## Cd2 Hg2 S2 Se1 Te1 in Pm, monoclinic, +2% axial strain in the [010] direction
optB88-vdW results
volume per atom: 30 A^3/atom

## boron nitride in P-6m2, hexagonal, uniaxially strained by +1.5% along [0001], zero transverse strain
GFN1-xTB (tight binding) results
remark: without LO-TO splitting
highest-frequency Γ mode without LO–TO splitting: 1255 cm-1
experimental value: unstrained BN (hexagonal, AA' stacking, P63/mmc): highest zone-centre phonon = 1366 cm⁻¹ (Raman spectroscopy)